Computed values

compound & space group & system & functional & remark & calculated energy band gap [eV] & measured \\
\hline
B3N2P & Imm2 & +1.5% shear strain between [001] and [100] & GW (G0W0 from PBE) & - & 1.76 & - \\
GaGe2SbSe5 & P3m1 & - & GGA-PBE & doubtful: the gap is so narrow that the bands may be crossed or inverted & 0.05 & - \\
NbTaLi$_{2}$O$_{6}$ & R$\bar{3}$ & - & HSE06@PBE & - & 4.82 & - \\
Si$_{2}$N$_{2}$O & Cmc2$_{1}$ & +1% uniaxial deformation along [001] & PBEsol+D3(BJ) & - & 5.35 & - \\
Zn$_{3}$HgS$_{4}$ & P3m1 & - & GGA-PBEsol & - & 0.83 & - \\
TiAl$_{2}$BaO$_{6}$ & P4/mmm & - & HSE & - & 1.29 & - \\
MoWC$_{2}$ & Pmm2 & [100], [010] shear strain component = +1.12% & GGA-PBE & - & 0.00 & unstrained MoWC2 (hexagonal, P-6m2): band gap = 0 eV (a metal, no gap) \\
Ru$_{4}$Ge$_{3}$C & R3 & - & HSE06@PBE & doubtful: the step to a band edge, which was taken from another method's bands, may not hold here & 0.43 & - \\
Al$_{2}$PSb & P3m1 & same cell size and shape as Al$_{2}$PAs & GGA-PBEsol & - & 0.00 & - \\
AlGa$_{3}$N$_{4}$ & Pm & - & HSE03 & - & 3.51 & Al0.25Ga0.75N (alloy, amorphous): optical gap = 4.1 eV (film, from transmission cutoff near 300 nm, UV-visible transmission) \\
MnBiSe$_{3}$ & C2/m & same cell size and shape as BiMnS$_{3}$ & rev-vdW-DF2 & - & 0.00 & - \\
CdMg$_{3}$O$_{4}$ & Pm$\bar{3}$m & -1% isotropic strain within the (110) plane & HSE & - & 2.70 & - \\
GaIn$_{6}$BN$_{8}$ & P$\bar{4}$2m & - & GGA-PBEsol & - & 0.00 & - \\
Zr$_{2}$Se$_{3}$S$_{3}$ & - & atomically thin sheet & r2SCANh & - & 1.29 & - \\
SnTiBa$_{2}$O$_{6}$ & P4/mmm & +1% uniaxial deformation along [001] & HSE & - & 3.85 & - \\
anhydrite (CaSO$_{4}$) & - & (010) biaxial strain, ε$_{∥}$ = -4.5%, ε$_{⊥}$ = 0 & SCAN & - & 7.26 & - \\
Sn$_{3}$HfO$_{8}$ & C222 & same cell size and shape as HfTi$_{3}$O$_{8}$ & HSE & - & 5.57 & - \\
Cd3SSeTe & Cc & - & GGA-PBE & - & 0.56 & - \\
6H-SiC & - & - & HSE06@PBE & - & 2.97 & band gap = 3.0 eV (6H, UV-Vis-NIR transmission) \\
Hf$_{3}$BaO$_{6}$ & P4/mmm & - & r²SCAN & - & 0.00 & - \\
GaAlBN3 & P63mc & - & HSE & - & 2.83 & - \\
MoZrN$_{2}$ & R$\bar{3}$m & - & r2SCAN+rVV10 & - & 0.00 & - \\
HfSi$_{5}$N$_{8}$ & Pm & +1.2% isotropic strain within the (001) plane & GGA-PBE & - & 2.93 & - \\
ZnMgO$_{2}$ & R3m & at 2 GPa & r²SCAN & - & 2.01 & Mg0.5Zn0.5O (alloy): band gap = 4.5 eV (film) \\